DFT results

formula; symmetry; theory; remark; highest Γ-point phonon frequency [cm⁻¹]; expt.
NaNbO3; R-3c; B3LYP; without LO-TO splitting; 918; -
Hf₂ON₂; P1; r2SCANh; without LO-TO splitting; 808; -
PbTi2O6; Pbcn; HSE06 hybrid DFT; without LO-TO splitting; 843; -
KBa₄Bi₃O; I4/mcm; r2SCANh; without LO-TO splitting; 293; -
beta-NaFeO2-type MgSnN₂; -; r2SCAN meta-GGA; without LO-TO splitting; 671; -
monoclinic LaTaO₄; -; r2SCAN meta-GGA; without LO-TO splitting; 866; highest zone-centre phonon = 832 cm⁻¹ (polycrystal, 97.5% dense, infrared reflectivity fit)
cristobalite-type BPO₄; I-4; HSE06 hybrid DFT; without LO-TO splitting; 1154; -
CuZn₂AlTe₄; I-42m; r2SCANh; without LO-TO splitting; 309; -
CsPbLaF6; P3; PBE0; without LO-TO splitting; 385; -
ZnBeS2; R3m; HSE06+D3; without LO-TO splitting; 605; -
Ba4Ti11O26; P1; r2SCANh; without LO-TO splitting; 930; -
Ba₄Zr₃O₁₀; I4/mmm; r2SCAN meta-GGA; without LO-TO splitting; 696; -
CaGeTe2; P4/mmm; HSE06 hybrid DFT; without LO-TO splitting; 199; -
Ca₄MnSe₅; I-4; r2SCAN+rVV10; without LO-TO splitting; 223; -
AgMg2AlTe4; I-42m; HSEsol; without LO-TO splitting; 316; -
Sr₂Ti₃O₈; Cmmm; r2SCANh; without LO-TO splitting; 784; -